DFT (PBEsol) predicts that Ti3GeO8 in Cmmm has a formation energy of -2.75 eV atom⁻¹. DFT (PBEsol) predicts that Gd$_2$Au$_2$GaP in P$\bar{6}$m2 (at 8 GPa) has a relative volume variation of -7.405 %. r2SCAN meta-GGA gives HfTiNb$_2$Si$_4$ in Pm a volume per atom of 15.6 Å3/atom. PBE+D3(BJ) gives CdHgBr$_4$ in P$\bar{4}$m2 (+1.5% biaxial strain in the (001) plane, other dimensions held) (remark: without LO-TO splitting) a highest-frequency Γ mode without LO–TO splitting of 183 cm^-1. DFT (PBE) predicts that YScGaN3 in P3m1 (remark: without LO-TO splitting) has a highest-frequency Γ mode without LO–TO splitting of 597 cm^-1. DFT (PBEsol) gives cubic SrF$_2$ in Fm$\bar{3}$m (-1.6% biaxial strain in the (110) plane) a harmonic average of the effective mass of holes over crystal directions of 2.056 m₀, an elastic strain energy of 3.821 meV per atom and a mean in-plane normal stress in the tension-positive convention of -2.133 GPa. SevenNet-0 (machine-learned potential) gives cubic Laves phase LaAl$_2$ a volume per atom of 22.5 Å3/atom. MACE-MPA-0 (machine-learned potential) predicts that MgCdZn2O4 in P3m1 (P3m1 order with 20% unlike pairs) has a volume per atom of 13.4 Å3/atom. DFT (PBEsol) predicts that L12 FePd3 in Pm-3m (remark: doubtful) has a Fermi-level density of states of 0.771 states/eV per atom. B3LYP+D3(BJ)-ATM gives rhombohedral Ba$_2$BiTaO$_6$ (+1.6% biaxial strain in the (0001) plane) a calculated energy gap of 3.98 eV. In the lab, Ba2BiTaO6 (R-3) shows a band gap of 3.2 eV (film, 40 nm, optical absorption). DFT (PBE) predicts that Hg$_2$SeTe in R3m (remark: without LO-TO splitting) has a highest-frequency Γ mode without LO–TO splitting of 148 cm^-1. GW (G₀W₀@PBE) gives SnSi$_2$O$_6$ in C2 a calculated minimum direct band gap of 6.338 eV. DFT (PBEsol) gives In$_2$Al$_3$P$_4$As in R3m a C13 of 41.60 GPa, a C33 of 143.4 GPa, a C44 of 33.26 GPa, an isotropic Poisson ratio (VRH) of 0.283, a hardness (Vickers, empirical estimate) of 5.746 GPa and a longitudinal sound velocity v$_l$ (polycrystalline) of 5.826 km s⁻¹. GW (G₀W₀@PBEsol) gives Al2PAs in R3m (+3% biaxial strain in the (0001) plane, other dimensions held) a calculated minimum direct band gap of 2.517 eV. DFT (PBEsol) predicts that Ga$_2$InAlAs$_4$ in P3m1 has a calculated energy gap of 0.00 eV. DFT (PBE) gives MgPt in R$\bar{3}$m a volume per atom of 16.6 Å3/atom.